compound & space group & system & functional & remark & result & lab value \\
\hline
HfZrNbTe6 & - & Br substituting for Te (next to 1 Hf and 2 Zr) in a sheet, 1 in 18 & PBE & - & DOS within ~0.4 eV of E$_{F}$ 0.508 states/eV per atom & - \\
gallium selenide & - & Zn$_\text{Ga}$ center in a sheet, 1-in-18 replacement & PBE & - & unit cell dimension a 3.840 Å; distance between the outermost atomic planes 4.854 Å; average distance from the impurity site to the 4 nearest atoms 2.478 Å; relative change in area per atom 0.888 % & - \\
tantala & Pmmn & Hf$_\text{Ta}$ center, 25% Hf doping & r2SCAN & doubtful & total spin moment per cell 0.917 Bohr magnetons & - \\
1T-vanadium ditelluride & P$\bar{3}$m1 & 2D form, 1L & r2SCAN+D3(BJ) & - & mean nearest-neighbour (NN) spacing 2.717 Å; distance between the outermost atomic planes 3.438 Å; unit cell dimension a 3.645 Å & - \\
silicon carbide & P3m1 & (11$\bar{2}$0)-oriented surface, 9.3 Å thick film & PBEsol & - & E$_{surf}$ 2.7 J m-2 & SiC (phase not stated): mean surface energy 2.8 J/m² (ceramic) \\
fluorite-type cobalt disilicide & - & (111)-oriented surface, 15.3 Å thick film & WC & - & work function 5.1 eV & CoSi2 (Fm-3m): work function 4.77 eV (photoemission in ultrahigh vacuum) \\
MgSnZn$_{6}$O$_{8}$ & Cm & - & LAK & doubtful: it includes the strain energy of another functional's geometry & energy of mixing ΔE$_{mix}$ (reference states: MgZn$_{3}$O$_{4}$ and SnZn$_{3}$O$_{4}$, both in space group Cm) 41.39 meV atom⁻¹ & - \\
SnGe2SSe2 & P3m1 & (11-20) surface, 7.9 Å film & WC & - & E$_{vac}$ − E$_{VBM}$ 4.8 eV & - \\
AlInB$_{6}$P$_{4}$Sb$_{4}$ & Cm & - & PBE & - & D$_{calc}$ 4.824 g/cc; mean nearest-neighbour (NN) spacing 2.064 Å; unit cell dimension a 10.94 Å; lattice constant b 6.678 Å; lattice constant c 8.139 Å; lattice parameter β (conventional cell) 108.7 ° & - \\
KMgBi & P4/nmm & (100)-oriented surface, 12.2 Å thick film & LAK & - & E$_{vac}$ − E$_{VBM}$ 3.5 eV & - \\
Al$_{4}$Hf$_{2}$C$_{5}$ & R$\bar{3}$m & N$_\text{C}$ center (next to 6 Hf), 20% N doping & PBEsol & - & unit cell dimension a 3.291 Å; lattice constant c 40.48 Å; average distance from the impurity site to the 6 nearest atoms 2.295 Å; relative change in mean atomic volume -1.565 % & - \\
rhombohedral AuMg₂Sn₂Zn & R3m & Mn_Mg (4-fold site), 1 in every 8 substituted & PBEsol & doubtful & substitution energy 1.3 eV & - \\
SnSi$_{2}$Ge$_{3}$ & Pmn2$_{1}$ & (100)-oriented surface, 8.2 Å thick hydrogen-passivated film & HSE06@PBE & - & calculated electronic band gap 1.9 eV & - \\
RuCuAl4 & I422 & (100) surface, 8.9 Å film & r2SCAN & - & E$_{surf}$ 1.8 J m-2 & - \\
ordered Ta$_{0.2}$Nb$_{0.8}$N & Amm2 & - & PBEsol & - & enthalpy of formation -1.4 eV atom⁻¹ & - \\
PdNiGeSi & Pmn2$_{1}$ & - & BLYP & - & calculated electronic band gap 0.0 eV & - \\
trigonal tellurium & - & - & r2SCAN+rVV10 & - & calculated electronic band gap 0.3 eV & band gap 0.35 eV (300 K) \\
lithium thiophosphate & I$\bar{4}$2m & (100)-oriented surface, 14.0 Å thick film & HSE06@PBE & - & E$_{vac}$ − E$_{VBM}$ 6.5 eV & - \\
YNi$_{2}$Ge$_{2}$ & I4/mmm & (100)-oriented surface, 6.1 Å thick film & LDA & doubtful & DOS within ~0.2 eV of E$_{F}$ 0.732 states/eV per atom & - \\
Li$_{2}$AgCd & F$\bar{4}$3m & (100)-oriented surface, 9.2 Å thick film & PBEsol & doubtful & DOS within ~0.2 eV of E$_{F}$ 0.535 states/eV per atom & - \\
NbVCO & R3m & (11$\bar{2}$0)-oriented surface, 9.1 Å thick film & r2SCAN & - & mean nearest-neighbour (NN) spacing 2.010 Å; film thickness (nucleus to nucleus) 7.987 Å; min. internuclear distance 1.920 Å & - \\
ordered AlP$_{0.5}$As$_{0.5}$ & P3m1 & (11$\bar{2}$0)-oriented surface, 9.9 Å thick film & MACE-MPA-0 (machine-learned potential) & - & E$_{surf}$ 0.6 J m-2 & - \\
GaAlO3 & R-3 & (11-20) surface, 4.9 Å film & PBEsol & - & conduction band minimum below the vacuum level 4.7 eV & - \\
Li2ClBr & P4/mmm & (110) surface, 21.4 Å film & PBE & - & mean nearest-neighbour (NN) spacing 2.593 Å; film thickness (nucleus to nucleus) 19.13 Å; min. internuclear distance 2.423 Å & - \\